With PET-OMat-S+D3(BJ) (machine-learned potential), we obtain for Ba3CaSe4 (space group Cmmm) an average volume per atom of 33 Å3/atom.
With r²SCAN, we obtain for Li2CuBi (space group Cmcm) (remark: without LO-TO splitting) a maximum zone-center phonon frequency (no LO-TO splitting) of 344 1/cm.
With r²SCAN, we obtain for Sr2MgS3 (space group P-3m1) (on the lattice of Ca2MgS3) a calculated Eg of 2.5 eV.
Calculations on BiSBr (space group P21/m) (-1.6% biaxial strain in the (100) plane) with GW (G0W0@PBE) yield a calculated direct band gap of 2.701 eV. As measured, BiSBr (Pnma) has a smallest direct gap of 2.03 eV (film, photothermal deflection spectroscopy).
With PBEsol, we obtain for K2GeClBr3 (space group Immm) an average volume per atom of 33 Å3/atom.
Calculations on Sn2Nb2O7 (space group C2/m) with r²SCAN yield a static dielectric constant ε0 of 47.
Calculations on Cs2OsO2Cl4 (space group C2/m) with HSE06 yield an average volume per atom of 29 Å3/atom.
With r2SCAN+D3(BJ)-ATM, we obtain for SrCO3 (space group R3m) (+2% uniaxial strain parallel to [1-100]) (remark: without LO-TO splitting) a maximum zone-center phonon frequency (no LO-TO splitting) of 1442 1/cm. Experiment gives unstrained SrCO3 (Pnma) a highest zone-centre phonon of 1546 cm⁻¹ (298 K, Raman spectroscopy).
With PBEsol, we obtain for Co2NiAl (space group P4/mmm) (pressure: 12 GPa) a mean density of states in a window of roughly ±0.2 eV centred on EF of 1.207 states/eV per atom, an average band velocity magnitude at EF of 1.936 10⁵ m/s, a near-EF spin polarization of -63.53 % and a largest atomic spin magnetic moment of 1.227 Bohr magnetons.
Calculations on B1 NaCl ((110) in-plane biaxial strain of +1.6%) with G0W0+BSE yield an EB of the lowest-lying direct exciton of 0.859 eV, a first bright exciton energy EX of 7.100 eV and a refractive index n at 589 nm with electron-hole interaction of 1.662. Experiment gives unstrained NaCl (Fm-3m) an exciton binding energy of 900 meV (Frenkel exciton). Experiment gives unstrained NaCl (rocksalt, Fm-3m) a refractive index of 1.544 (white light).
Calculations on MgB2SeS3 (space group Cm) ((100) in-plane biaxial strain of +2.25%) with DD-r2SCANH yield a calculated Eg of 3.4 eV.
Calculations on CoAlGe (space group P4/nmm) with r2SCAN+rVV10 yield a formation energy from the elements of -0.3 eV atom⁻¹.
With r²SCAN, we obtain for NiCuAg3 (space group Cm) (pressure: 8 GPa) a maximum distance from Ni to its first-shell neighbors of 2.751 Å and a (V − V0)/V0 of -5.247 %.
Calculations on TiSnPtSe6 (space group P312) (pressure: 3 GPa) with optB88-vdW (remark: without LO-TO splitting) yield a maximum zone-center phonon frequency (no LO-TO splitting) of 228 1/cm.
Calculations on NaZnTeH (space group R-3m) with PET-OMat-S+D3(BJ) (machine-learned potential) yield an average volume per atom of 21 Å3/atom.
Calculations on Zr6Al2GaC3 (space group C2/m) with r²SCAN yield a lowest Γ-point phonon frequency excluding acoustic modes (imaginary reported as negative) of 84.63 1/cm.